Calculated properties

- KLiWO4 (P63): r2SCAN atomic volume 17.5 Å^3/atom
- Sc4BI5 (C2/m): r2SCAN+rVV10 atomic volume 28.1 Å^3/atom
- Y2ScRuC4 (Immm): r2SCAN atomic volume 13.2 Å^3/atom
- NaScO2 (Fddd): r2SCAN atomic volume 11.4 Å^3/atom [measured: NaScO2 (R-3m): volume 11.77 Å³/atom (diffraction)]